First-principles data

Q: What does PBEsol give for NbC (P63/mmc) (at 10 GPa)?
A: The volume per atom is 11 Å^3/atom.
Measurements on NbC (Fm-3m) at ambient pressure find a volume of 11.16 Å³/atom (diffraction).

Task: estimate the PBE result for CdZnS2 (cadmium zinc sulfide) (P3m1, #156) (under biaxial strain of -2% in the (11-20) plane).
Answer: volume per atom 23 Å^3/atom

Q: What does PBE+D3(BJ) give for InGaSeTe (R3m, #160)?
A: The volume per atom is 30 Å^3/atom.

Task: estimate the SevenNet-0 (machine-learned potential) result for PbSrHf2O6 (P4mm).
Answer: volume per atom 14 Å^3/atom

Q: What does PBEsol give for Li2CdPd intermetallic (Fm-3m, #225)?
A: The volume per atom is 15 Å^3/atom.

Q: What does PBE give for InGaNAs (R3m, #160) (-2% [0001] uniaxial strain)?
A: The volume per atom is 19 Å^3/atom.

Q: What does MACE-MPA-0 (machine-learned potential) give for SnSi2O6 (C222, #21) (under biaxial strain of +3% in the (100) plane)?
A: The volume per atom is 17 Å^3/atom.

Task: estimate the MACE-MPA-0 (machine-learned potential) result for CuGaOSe (R3m, #160).
Answer: volume per atom 17 Å^3/atom

Task: estimate the PBE+D2 result for gamma-CuI (F-43m).
Answer: volume per atom 26 Å^3/atom
In experiments on it, the volume is 27.74 Å³/atom (diffraction).

Task: estimate the MACE-MPA-0 (machine-learned potential) result for GeSiO4 (P321, #150).
Answer: volume per atom 17 Å^3/atom

Q: What does MACE-MPA-0 (machine-learned potential) give for AlNbO4 (Pnc2)?
A: The volume per atom is 11 Å^3/atom.

Q: What does PET-OMat-S (machine-learned potential) give for V2Co3Cu3 (C2/m) (-4.5% uniaxial strain along [001])?
A: The volume per atom is 11 Å^3/atom.

Task: estimate the PET-OMAD-S+D3(BJ) (machine-learned potential) result for wurtzite GaSb (under biaxial strain of -1% in the (0001) plane).
Answer: volume per atom 27 Å^3/atom

Q: What does PET-OMAD-S (machine-learned potential) give for Pb2Sn2SeSTe2 (Pm) (-0.5% biaxial strain in the (001) plane)?
A: The volume per atom is 29 Å^3/atom.

Q: What does MACE-MPA-0 (machine-learned potential) give for Sr2TiVTe6 (P-3m1)?
A: The volume per atom is 31 Å^3/atom.

Task: estimate the PET-OMat-S (machine-learned potential) result for HgZn7SeTe7 (Pm, #6) (+2% [001] uniaxial strain).
Answer: volume per atom 30 Å^3/atom

Q: What does PET-OMat-S (machine-learned potential) give for GaAl2N2Sb (P2_1, #4)?
A: The volume per atom is 15 Å^3/atom.

Task: estimate the PBE result for NaLaZr2O6 (P4/mmm) (at 4 GPa).
Answer: volume per atom 14 Å^3/atom

Task: estimate the PBE result for body-centered cubic Na (under an applied pressure of 4 GPa) (remark: doubtful).
Answer: volume per atom 28 Å^3/atom
As measured, Na (Im-3m) at ambient pressure has a volume of 39.49 Å³/atom (293 K, diffraction).

Q: What does SevenNet-0 (machine-learned potential) give for V4AlS8 (F-43m)?
A: The volume per atom is 18 Å^3/atom.

Q: What does Tersoff (force field) give for SiO2 (C2/c, #15) (-1.5% [100] uniaxial strain)?
A: The volume per atom is 16 Å^3/atom.
In the lab, unstrained SiO2 (P3221) shows a volume of 12.57 Å³/atom (diffraction).

Q: What does LDA give for SnPb3Se3Te (Pm, #6)?
A: The volume per atom is 28 Å^3/atom.

Q: What does PET-OMat-S (machine-learned potential) give for LiW2O4 (lithium tungsten oxide) (Fd-3m, #227) (under an applied pressure of 3 GPa)?
A: The volume per atom is 13 Å^3/atom.

Q: What does rigid-ion Morse (force field) give for Sc2O3 (R3m) (-1% uniaxial strain along [1-100])?
A: The volume per atom is 13 Å^3/atom.
Measurements on unstrained Sc2O3 (Ia-3) find a volume of 11.92 Å³/atom (diffraction).

Task: estimate the PBEsol result for Mn2Fe2PtNi3 intermetallic (Amm2, #38) (-0.5% [100] uniaxial strain).
Answer: volume per atom 12 Å^3/atom

Task: estimate the r2SCAN result for IrPtNi2Si4 (iridium platinum nickel silicide) (Pm, #6) (+0.5% [001] uniaxial strain).
Answer: volume per atom 13 Å^3/atom

Task: estimate the PBEsol+D3 result for Ga4PAs3 (Pm, #6).
Answer: volume per atom 22 Å^3/atom

Task: estimate the PBE result for MnP-type NiSi.
Answer: volume per atom 12 Å^3/atom
As measured, it has a volume of 12.09 Å³/atom (diffraction).

Task: estimate the PBE result for SrAl2HfO6 (strontium aluminum hafnium oxide) (R32, #155) (under an applied pressure of 4.5 GPa).
Answer: volume per atom 10 Å^3/atom

Task: estimate the Stillinger-Weber (force field) result for Zn2SSe (P3m1, #156) (under biaxial strain of +2% in the (0001) plane).
Answer: volume per atom 22 Å^3/atom

Task: estimate the PBEsol result for CsCl-type RuAl.
Answer: volume per atom 13 Å^3/atom
Measurements on it find a volume of 13.39 Å³/atom (diffraction).

Q: What does PBE give for Zr4CN3 (Cmmm, #65) (+1% [001] uniaxial strain)?
A: The volume per atom is 12 Å^3/atom.